DFT results

[PBE+D3(BJ)] Ge2S3Se (#156): mean atomic volume = 20.0 Å³ per atom
[MACE-MPA-0 (machine-learned potential)] As2O5 (Fdd2), +2.4% biaxial strain in the (100) plane: mean atomic volume = 17.3 Å³ per atom; vs experimental value: unstrained As2O5 (P212121): volume = 12.07 Å³/atom (diffraction)
[PET-OMAD-S+D3(BJ) (machine-learned potential)] Hf2ZrTiO8 (#12), (001) plane strained biaxially by -1.5%: mean atomic volume = 11.6 Å³ per atom
[r²SCAN] CdIn2S4 (cadmium indium sulfide) (#40): mean atomic volume = 26.2 Å³ per atom; vs experimental value: CdIn2S4 (Fd-3m): volume = 22.48 Å³/atom (diffraction)